Computed values

MoSeTe in Pnnm by HSE06+D3 => computed min. direct gap 1.379 eV
SnSe in P21/m, sheet, 2 layers by HISS (remark: doubtful: the cells may differ in a second way, such as a distortion that only some of them made, so their differences needn't come from the stated change) => computed min. direct gap 1.883 eV, directional harmonic mean hole mass ⟨1/m_h*⟩⁻¹ 0.247 m₀ [experimental value: bulk SnSe (orthorhombic layered, Pnma): smallest direct gap = 1.06 eV (single crystal, 300 K, spectroscopic ellipsometry)]
KIBr2 in R-3m, (10-10) surface, 9.1 Å film by DFT (r2SCAN) => computed min. direct gap 1.862 eV
Li2MgTiO4(100) surface in #119, t_film = 6.0 Å by WC => computed min. direct gap 1.988 eV
Li2Ta3N5(110) surface in #12, t_film = 7.7 Å by hybrid DFT (HSE06) => computed min. direct gap 0.597 eV
Pd3NiSe8 in #12, nanosheet, 1L by rVV10 => computed min. direct gap 0.804 eV
ScSCl in Pmmn by GW (G0W0@r2SCAN) => computed min. direct gap 3.875 eV
BeZnSe2(110) surface in #31, t_film = 10.2 Å by r2SCAN+rVV10 => computed min. direct gap 2.088 eV
Ga5N2P3 in Imm2, (100) surface, 7.1 Å film by r2SCAN+D3(BJ) => computed min. direct gap 1.922 eV
SrGe2P2 in #166, nanosheet, 2 ML by rev-vdW-DF2 (remark: doubtful: the gap is so narrow that the bands may be crossed or inverted) => computed min. direct gap 0.290 eV
lithium metazirconate in #65 by mTASK => computed min. direct gap 5.697 eV [experimental value: Li2ZrO3 (C2/c): smallest direct gap = 5.5 eV (powder, UV-vis diffuse reflectance)]
SrAgBiSe3(010) surface in #11, t_film = 4.2 Å by r2SCAN+D3(BJ) => computed min. direct gap 1.918 eV